Mo$_3$CrN$_4$ (space group P$\bar{6}$m2) was studied in PET-OMat-S (machine-learned potential) (remark: without LO-TO splitting), where its top optical phonon equals 599 cm-1. Within DFT-PBE, bcc Ru is found to have a density of states within about 0.4 eV of the Fermi level of 1.991 states/eV per atom, an elastic constant C11 of 48.91 GPa, an elastic constant C12 of 397.5 GPa and an elastic constant C44 of 172.0 GPa. Experimentally, bulk Ag2Se (P212121) has a band gap of 0.2 eV (polycrystal). Within revPBE, the (100) surface of Ag$_2$Se (space group P2$_1$2$_1$2$_1$) (4.5-Å-thick slab) is found to have a calculated smallest direct gap of 1.430 eV. The (10$\bar{1}$0) surface of NiAs-type ScTe (space group P6$_3$/mmc) (14.0-Å-thick slab) was studied in DFT-PBE, where its density of states within about 0.2 eV of the Fermi level equals 0.743 states/eV per atom.